Computed values

tetragonal Hf-Mn-Fe-Co compound HfMn₂FeCo₄ (P4/mmm, tetragonal) by r2SCAN → density 9.55 g/cm³, energy above competing phases 29 meV/atom, cohesive energy 4.80 eV/atom, states at Fermi level 0.33 per eV per atom
rhombohedral ScSbO₃ (R3̄, rhombohedral) by G0W0@r2SCAN (with r2SCAN's spin-orbit coupling added) → calculated least direct gap by G0W0 with spin-orbit coupling 6.32 eV, calculated excess of the least direct gap over the band gap by G0W0 with spin-orbit coupling 0.77 eV
cubic magnesium telluride MgTe (F4̄3m, cubic), temperature: 600, bands: hse06, carriers: electrons, doping: 19 by phonons at Γ and the response to a field (r2SCAN) → static permittivity, as AMSET was given it 7.3, polar phonon's effective energy 36 meV
monoclinic magnesium nickel oxide Mg₂Ni₃O₈ (C2/m, monoclinic) by strained cells' stresses (r2SCAN+U) → longitudinal modulus, as AMSET was given it 244 GPa
monoclinic lead bismuth manganese oxide PbBiMnO₄ (P2₁/c, monoclinic), temperature: 300 by r2SCAN+U (remark: without scattering by spins) → lattice thermal conductivity in its best direction at 300 K by the Boltzmann equation in r2SCAN+U 1.61 W/(m K), mean lattice thermal conductivity with one isotope of each element at 300 K by the Boltzmann equation in r2SCAN+U 1.10 W/(m K), lattice thermal conductivity along a at 300 K by the Boltzmann equation in r2SCAN+U 0.82 W/(m K), lattice thermal conductivity along b at 300 K by the Boltzmann equation in r2SCAN+U 0.89 W/(m K), lattice thermal conductivity along c at 300 K by the Boltzmann equation in r2SCAN+U 1.60 W/(m K)
rhombohedral Sb₂TeS₂ (R3̄m, rhombohedral) by r2SCAN+rVV10 → shear modulus 20 GPa, Young's modulus 51 GPa
alpha-GeTe (R3m, rhombohedral) by r2SCANh → volume 28.1 Å³/atom; vs experimental value: GeTe (Fm-3m): volume = 27.16 Å³/atom (diffraction)
orthorhombic potassium gallium oxide KGaO₂ (Pna2₁, orthorhombic) by r2SCAN → volume 15.3 Å³/atom; vs experimental value: KGaO2 (Pbca): volume = 15.07 Å³/atom (diffraction)
rhombohedral Sr-Mg-Cu-Zn compound Sr₂Mg₂Cu₃Zn₁₂ (R3̄m, rhombohedral) by r2SCAN → calculated band gap 0.00 eV
rhombohedral Eu₂BN₂Br (R3̄m, rhombohedral) by the free ion's multiplets → free f ion's effective moment at 300 K 7.9 μB
orthorhombic barium bismuth oxide Ba₃Bi₂O(1 5 1) surface (Cmcm, orthorhombic) by r2SCAN+rVV10 (remark: perhaps lowered by a distortion) → surface energy 0.57 J/m2
tetragonal lead thorium oxide Pb₃Th₅O₄(1 1 8) surface (P4/mmm, tetragonal) by r2SCAN → surface energy 1.02 J/m2